Computed values

[r2SCAN+rVV10] MgAgAs-type LuNiSb: average volume per atom = 19.8 Å3/atom; vs measured: volume 20.04 Å³/atom (diffraction)
[r2SCAN+rVV10] Y6PdI10 (space group P-1, No. 2): average volume per atom = 36.8 Å3/atom
[r2SCAN+D4] P4S5 (space group P21/m, No. 11): average volume per atom = 23.2 Å3/atom; vs measured: volume 23.20 Å³/atom (diffraction)
[r2SCANh] InHfTaO6 (space group P-1, No. 2): average volume per atom = 11.4 Å3/atom
[r²SCAN] Lu2NbO5(OH) (space group P-1, No. 2): average volume per atom = 11.2 Å3/atom
[r²SCAN] BaCaPb (space group Pnma, No. 62): average volume per atom = 38.9 Å3/atom
[r2SCAN+rVV10] Fe2TeO6 (space group P42/mnm, No. 136): average volume per atom = 10.7 Å3/atom; vs measured: volume 10.71 Å³/atom (diffraction)
[r²SCAN] K2MnAs (space group P4/nmm, No. 129): average volume per atom = 39.1 Å3/atom
[r²SCAN] Ba4Ta2O9 (space group P321, No. 150): average volume per atom = 16.8 Å3/atom; vs measured: Ba4Ta2O9 (P63/m): volume 17.83 Å³/atom (diffraction)
[r2SCAN+rVV10] NbVO4 (space group P-421m, No. 113): average volume per atom = 10.9 Å3/atom
[r²SCAN] CaGd4O4(BO3)2 (space group P-1): average volume per atom = 13.6 Å3/atom
[r²SCAN] CsCo2Se2 (space group I4/mmm): average volume per atom = 23.4 Å3/atom